First-principles data

Q: What does OFR2 give for rhombohedral Sc6CoO12 (R-3, no. 148)?
A: The theoretical band gap is 0.0 eV.

Task: estimate the GW (G₀W₀@r2SCAN) result for trigonal Na3In2GaO6 (P-31m, no. 162) (+1% uniaxial strain along [0001]).
Answer: theoretical band gap 4.0 eV

Q: What does HSE give for tetragonal MgLaPd2Ge (I-4m2, no. 119)?
A: The theoretical band gap is 0.0 eV.

Task: estimate the DFT-LDA result for tetragonal MgZr2Pd3 (P4/mmm, no. 123).
Answer: theoretical band gap 0.0 eV

Q: What does HISS give for rhombohedral InGaAl2O6 (R-3, no. 148) (+1% uniaxial strain along [0001])?
A: The theoretical band gap is 6.0 eV.

Task: estimate the AM05 result for trigonal Hf6N2O (P-31m, no. 162) (at 7.5 GPa).
Answer: theoretical band gap 0.0 eV

Q: What does r²SCAN give for trigonal Sr3Ga3Ge2SbO14 (P321, no. 150) (+1.5% biaxial strain in the (0001) plane)?
A: The theoretical band gap is 3.8 eV.

Task: estimate the r2SCAN+D3(BJ) result for cubic Rb2AgRhF6 (Fm-3m, no. 225).
Answer: theoretical band gap 2.0 eV

Q: What does DD-RSH-CAM give for wurtzite BeS (P63mc) (-1% biaxial strain in the (0001) plane)?
A: The theoretical band gap is 5.1 eV.
Measurements on unstrained BeS (F-43m) find a band gap of 5.5 eV.

Q: What does MN12-L give for cubic TaIrSi (F-43m, no. 216)?
A: The theoretical band gap is 0.9 eV.

Task: estimate the DFT-LDA result for GaAl2N2P (P3m1) (-2.25% uniaxial strain along [11-20], other dimensions held).
Answer: theoretical band gap 0.0 eV

Q: What does r²SCAN give for orthorhombic VCrW (Fmm2, no. 42)?
A: The theoretical band gap is 0.0 eV.

Task: estimate the HSE result for orthorhombic YC2 (Cmmm, no. 65).
Answer: theoretical band gap 0.0 eV
In experiments on YC2 (I4/mmm), the band gap is 0 eV (a metal, no gap).

Q: What does HSE give for trigonal Sn2Ge3C (P3m1, no. 156) (-1.2% biaxial strain in the (10-10) plane)?
A: The theoretical band gap is 0.0 eV.

Task: estimate the HSE result for trigonal Ba3HfSnPbO9 (P3m1, no. 156).
Answer: theoretical band gap 3.0 eV

Task: estimate the HSE result for GeTi3O8 (P2/m).
Answer: theoretical band gap 3.2 eV